Simulation summary

With PET-OMAD-S (machine-learned potential), we obtain for half-Heusler NbRuSb (#216) a mean atomic volume of 19 Å^3/atom.

Experiment gives HfIr3 (Pm-3m) a volume of 15.13 Å³/atom (diffraction). With DFT-PBEsol, we obtain for L12 HfIr3 a mean atomic volume of 15 Å^3/atom.

Calculations on In4P3N (#215) with DFT-PBE yield a mean atomic volume of 23 Å^3/atom.

Calculations on TiSi3C4 (#115) (under biaxial strain of -2% in the (001) plane) with DFT-PBEsol yield a mean atomic volume of 11 Å^3/atom.

Calculations on 2H-SnS2 (at 4.5 GPa) with PBEsol+D3(BJ) yield a mean atomic volume of 19 Å^3/atom.

As measured, LuB2 (P6/mmm) has a volume of 11.26 Å³/atom (diffraction). With DFT-PBE, we obtain for AlB2-type LuB2 a mean atomic volume of 11 Å^3/atom.

Measurements on Li (Im-3m) find a volume of 21.61 Å³/atom (293 K, diffraction). With DFT-PBE, we obtain for body-centered cubic Li a mean atomic volume of 20 Å^3/atom.

With EAM (force field), we obtain for FeAg (#123) a mean atomic volume of 15 Å^3/atom.

Calculations on RhCoNiAl3 (#99) with DFT-PBEsol yield a mean atomic volume of 12 Å^3/atom.

Experiment gives Pt2La (Fd-3m) a volume of 19.63 Å³/atom (diffraction). Calculations on cubic Laves phase Pt2La with DFT (r2SCAN) yield a mean atomic volume of 20 Å^3/atom.

With PET-OMat-S (machine-learned potential), we obtain for In2NAs (R3m) a mean atomic volume of 22 Å^3/atom.

With PET-OMat-S (machine-learned potential), we obtain for ScAuGa (#186) a mean atomic volume of 19 Å^3/atom.

Experimentally, ScNi2 (Fd-3m) has a volume of 13.72 Å³/atom (diffraction). With DFT (LDA), we obtain for MgCu2-type ScNi2 a mean atomic volume of 13 Å^3/atom.

Measurements on NbC (Fm-3m) find a volume of 11.16 Å³/atom (diffraction). Calculations on rock salt NbC (#225) with vdW-DF-cx yield a mean atomic volume of 11 Å^3/atom.

With RPBE, we obtain for CuAu-ordered GaAlN2 (#115) a mean atomic volume of 11 Å^3/atom.

Calculations on KYSe2 (R-3m) with PET-OMAD-S (machine-learned potential) yield a mean atomic volume of 28 Å^3/atom.

With vdW-DF-C09, we obtain for TaNbC2 (P-6m2) a mean atomic volume of 11 Å^3/atom.

Calculations on NbTiMo2 (#225) with DFT-PBEsol yield a mean atomic volume of 16 Å^3/atom.

With AM05, we obtain for Ta2RuPt (I4/mmm) a mean atomic volume of 16 Å^3/atom.

Experiment gives BeSO4 (I-4) a volume of 11.59 Å³/atom (diffraction). With SCAN, we obtain for BeSO4 (I-4) a mean atomic volume of 12 Å^3/atom.

With DFT (r2SCAN), we obtain for gamma-TiAl (P4/mmm) a mean atomic volume of 16 Å^3/atom.

Measurements on TiN (Fm-3m) find a volume of 9.51 Å³/atom (diffraction). With DFT-PBEsol, we obtain for TiN a mean atomic volume of 9 Å^3/atom.

With SevenNet-l3i5 (machine-learned potential), we obtain for TaZrC2 (#187) a mean atomic volume of 13 Å^3/atom.

In the lab, Hf (P63/mmc) shows a volume of 22.35 Å³/atom (diffraction). With DFT-PBEsol, we obtain for Hf (#229) a mean atomic volume of 21 Å^3/atom.

Calculations on MgCdTe2 (#115) with LAK yield a mean atomic volume of 36 Å^3/atom.

When unstrained PbSe (Fm-3m) is measured, the volume is 28.71 Å³/atom (diffraction). Calculations on B1 PbSe (+1.5% strain applied along the [001] axis) with DFT (LDA) yield a mean atomic volume of 28 Å^3/atom.

With EAM (force field), we obtain for TiWAl6 (#123) (remark: doubtful: it relaxed to a cell whose proportions differ from the given one's by over 8%) a mean atomic volume of 17 Å^3/atom.

Measurements on unstrained LiAlO2 (P41212) find a volume of 10.52 Å³/atom (diffraction). Calculations on alpha-LiAlO2 (R-3m) (+1.6% biaxial strain in the (11-20) plane) with DFT-PBEsol yield a mean atomic volume of 8 Å^3/atom.

When ZrO2 (P21/c) is measured, the volume is 11.70 Å³/atom (diffraction). Calculations on monoclinic ZrO2 with rigid-ion Morse (force field) yield a mean atomic volume of 12 Å^3/atom.

With BLYP, we obtain for CdZnSSe (#156) a mean atomic volume of 26 Å^3/atom.

Calculations on CSi2 (#156) with DFT-PBEsol yield a mean atomic volume of 13 Å^3/atom.

Calculations on Nb2AlC MAX phase (#194) with DFT (r2SCAN) yield a mean atomic volume of 15 Å^3/atom.